First-principles data

1. Sc₂YN₃ (Pmmn): r2SCAN cell volume per atom 12.5 Å³ per atom
2. CuSnAsTe (R3m): LDA cell volume per atom 26.4 Å³ per atom
3. CrF₆ (R-3), pressurized to 1 GPa: vdW-DF3-opt2 cell volume per atom 12.0 Å³ per atom
4. Pt2CuAg5 (I4/mmm): HSE06 cell volume per atom 16.2 Å³ per atom
5. YSc₂In₃Se₆ (C2/m): r2SCAN cell volume per atom 26.5 Å³ per atom
6. tetragonal YOF (P4/nmm): r2SCAN cell volume per atom 13.3 Å³ per atom [measured: YOF (R-3m): volume 13.10 Å³/atom (diffraction)]
7. ZnSnBi₂ (R3m): PET-MAD-S 1.6 (machine-learned potential) cell volume per atom 34.7 Å³ per atom
8. ZnNi₂Ga (P4/mmm): PET-OMat-S (machine-learned potential) cell volume per atom 12.2 Å³ per atom